Simulation summary

When V2WN (space group #12) is calculated with r2SCAN+SOC, the near-Fermi-level density of states (DOS, window half-width ≈ 0.2 eV) is 0.658 states/eV per atom and the average Fermi velocity is 3.864 10⁵ m/s.

We ran r²SCAN on CuPd3Mn4 (space group #123) (remark: not the ground state; doubtful) and found that its near-Fermi-level density of states (DOS, window half-width ≈ 0.2 eV) is 0.321 states/eV per atom and its spin polarization around the Fermi energy is -18.87 %.

We ran PBEsol on MnNb2Ta (space group #71) (with the lattice vectors of HfNb2Mn) and found that its near-Fermi-level density of states (DOS, window half-width ≈ 0.2 eV) is 0.658 states/eV per atom and its average Fermi velocity is 4.889 10⁵ m/s.

We ran MS0 on GaTiIr2 (space group #225) and found that its near-Fermi-level density of states (DOS, window half-width ≈ 0.2 eV) is 1.197 states/eV per atom and its average Fermi velocity is 1.924 10⁵ m/s.

When ZrGe (space group Cmcm) (+3% biaxial strain in the (001) plane, other dimensions held) is calculated with LDA, the near-Fermi-level density of states (DOS, window half-width ≈ 0.2 eV) is 0.372 states/eV per atom, the average Fermi velocity is 4.189 10⁵ m/s, the strain energy E_s is 30.44 meV/atom and the ⟨σ_∥⟩ (tension positive) is 8.552 GPa.

As measured, unstrained MnAlGe (P4/nmm) has an ordered moment of 1.4 μB (powder, for Mn, neutron diffraction). We ran WC on Cu2Sb-type manganese aluminum germanide (+2% strain along the [001] axis, no transverse cell relaxation) and found that its near-Fermi-level density of states (DOS, window half-width ≈ 0.2 eV) is 0.411 states/eV per atom, its spin polarization around the Fermi energy is 10.04 % and its largest local spin magnetic moment μ_spin is 2.162 μB.

We ran LDA on CoZr3 (space group #63) and found that its near-Fermi-level density of states (DOS, window half-width ≈ 0.2 eV) is 1.228 states/eV per atom.

We ran LDA on Cu2PdLa (space group #160) and found that its near-Fermi-level density of states (DOS, window half-width ≈ 0.2 eV) is 0.515 states/eV per atom and its average Fermi velocity is 4.145 10⁵ m/s.